β1-NiZn in P4/mmm was studied in SevenNet-l3i5 (machine-learned potential), where its atomic volume equals 12.1 A^3/atom. Experimentally, it has a volume of 12.19 Å³/atom (diffraction).

Within MACE-MPA-0 (machine-learned potential), Al2NP in R3m (+1.5% biaxial strain in the (0001) plane) is found to have a total energy per atom referenced to zero strain of 4.621 meV atom⁻¹ and a ⟨σ∥⟩ (tension positive) of 3.212 GPa.